Calculations on CuAu-ordered Al0.5In0.5As (space group P-4m2, #115) with PBE+D3 yield an isotropic shear modulus μ (Hill approximation) of 32.18 GPa, a Young's modulus E in the Hill approximation of 82.25 GPa, an enthalpy of mixing ΔH_mix from the F-43m end members InAs and AlAs of 12.03 meV/atom, a Poisson's ratio (Voigt–Reuss–Hill average) of 0.278, a longitudinal sound velocity v_l (polycrystalline) of 4.762 km s⁻¹ and a polycrystalline transverse sound velocity of 2.641 km s⁻¹.

With MACE-MPA-0+D3(BJ) (machine-learned potential), we obtain for monoclinic TiSiO4 (space group P2, #3) an isotropic shear modulus μ (Hill approximation) of 21.36 GPa and a Young's modulus E in the Hill approximation of 50.38 GPa.

Calculations on Mg5Al3 (space group Amm2) with MACE-MPA-0 (machine-learned potential) yield an isotropic shear modulus μ (Hill approximation) of 17.48 GPa, a Young's modulus E in the Hill approximation of 46.92 GPa, a highest Γ-point phonon frequency of the simulation cell of 257.2 cm-1, an enthalpy of mixing ΔH_mix with respect to pure P63/mmc magnesium and P63/mmc aluminum of 10.38 meV/atom, a Poisson's ratio (Voigt–Reuss–Hill average) of 0.343 and a longitudinal sound velocity v_l (polycrystalline) of 5.920 km s⁻¹.

With PET-MAD-S 1.6+D3(BJ) (machine-learned potential), we obtain for orthorhombic TiSnF8 (space group Cmmm, #65) an isotropic shear modulus μ (Hill approximation) of 41.77 GPa, a Young's modulus E in the Hill approximation of 98.31 GPa, a highest Γ-point phonon frequency of the simulation cell of 705.3 cm-1 and a Poisson's ratio (Voigt–Reuss–Hill average) of 0.177.

With PET-OMat-S (machine-learned potential), we obtain for zinc-blende CdSe an isotropic shear modulus μ (Hill approximation) of 15.57 GPa, a Young's modulus E in the Hill approximation of 41.84 GPa, an elastic constant C11 of 56.81 GPa, an elastic constant C12 of 38.42 GPa, an elastic constant C44 of 22.16 GPa and a Poisson's ratio (Voigt–Reuss–Hill average) of 0.344. As measured, CdSe (F-43m) has a Young's modulus of 53 GPa (film, on GaSb (211)B substrate, nanoindentation). As measured, CdSe (P63mc) has a shear modulus of 15.3 GPa and a Poisson's ratio of 0.38 (polycrystal, 295 K, from pulse-echo speeds of sound).

Calculations on orthorhombic Sr4In2PN (space group Amm2, #38) with PET-OMat-S (machine-learned potential) yield an isotropic shear modulus μ (Hill approximation) of 14.08 GPa, a Young's modulus E in the Hill approximation of 36.27 GPa, a Poisson's ratio (Voigt–Reuss–Hill average) of 0.288, a longitudinal sound velocity v_l (polycrystalline) of 3.343 km s⁻¹, a polycrystalline transverse sound velocity of 1.824 km s⁻¹ and a θ_D from elastic constants of 193.5 K.

Calculations on tetragonal TaNb2B2 (space group P4/mbm, #127) with PET-OMat-S (machine-learned potential) yield an isotropic shear modulus μ (Hill approximation) of 167.0 GPa, a Young's modulus E in the Hill approximation of 410.4 GPa, an elastic constant C11 of 490.7 GPa, an elastic constant C12 of 131.1 GPa, an elastic constant C13 of 148.6 GPa and an elastic constant C33 of 434.5 GPa.

With BLYP, we obtain for vacancy-ordered double perovskite Rb2PtI6 an isotropic shear modulus μ (Hill approximation) of 5.10 GPa, a Young's modulus E in the Hill approximation of 13.55 GPa, an elastic constant C11 of 17.84 GPa, an elastic constant C12 of 10.82 GPa, an elastic constant C44 of 6.55 GPa and a Poisson's ratio (Voigt–Reuss–Hill average) of 0.328.

Calculations on triclinic ordered Sn0.5Ge0.5Se1.5S0.5 (space group P1, #1) with PET-OMat-S (machine-learned potential) yield an isotropic shear modulus μ (Hill approximation) of 7.79 GPa, a Young's modulus E in the Hill approximation of 19.21 GPa, a highest Γ-point phonon frequency of the simulation cell of 347.0 cm-1 and an enthalpy of mixing ΔH_mix from the I-4 end members SnGeS4 and SnGeSe4 of 1.635 meV/atom.

Calculations on orthorhombic ordered Cs0.25K0.75AgO (space group Imm2, #44) with MACE-MPA-0 (machine-learned potential) yield an isotropic shear modulus μ (Hill approximation) of 9.69 GPa, a Young's modulus E in the Hill approximation of 25.72 GPa, a highest Γ-point phonon frequency of the simulation cell of 481.6 cm-1 and an enthalpy of mixing ΔH_mix from the I4/mmm end members CsAgO and KAgO of 15.36 meV/atom.

Calculations on L12 PdPt3 with DFT (PBE) yield an isotropic shear modulus μ (Hill approximation) of 59.09 GPa, a Young's modulus E in the Hill approximation of 163.3 GPa, a highest Γ-point phonon frequency of the simulation cell of 196.3 cm-1, an unscreened plasma energy averaged over polarisation directions of 7.441 eV, a ρ_0λ averaged over transport directions of 4.206 10⁻¹⁶ Ω m² and a Poisson's ratio (Voigt–Reuss–Hill average) of 0.382.

With PET-OMAD-S (machine-learned potential), we obtain for In7N2P5 (space group Cm) an isotropic shear modulus μ (Hill approximation) of 32.38 GPa, a Young's modulus E in the Hill approximation of 85.19 GPa, a Poisson's ratio (Voigt–Reuss–Hill average) of 0.316 and a Vickers hardness H_V from an empirical formula of 4.889 GPa.